Simulation summary

DFT (PBEsol) predicts that AlZnZr<sub>2</sub> (space group I4/mmm, No. 139) (remark: without LO-TO splitting) has an ω<sub>max</sub>(Γ) of 313 cm-1. optB88-vdW gives Au<sub>2</sub>Ga<sub>2</sub>Zn (space group P-3m1, No. 164) (remark: doubtful: it includes the strain energy of another functional's geometry) a heat of formation of -0.2 eV/atom. OFR2 predicts that GeScSe<sub>3</sub> (space group Cmc2<sub>1</sub>, No. 36) (remark: doubtful: it includes the strain energy of another functional's geometry) has a heat of formation of -1.0 eV/atom. DFT (r2SCAN) gives FeGe<sub>3</sub>La (space group I4mm, No. 107) ((001) plane strained biaxially by -1.5%) an atomic volume of 18 A^3/atom. In experiments on unstrained FeGe3La (I4mm), the volume is 19.01 Å³/atom (295 K, diffraction).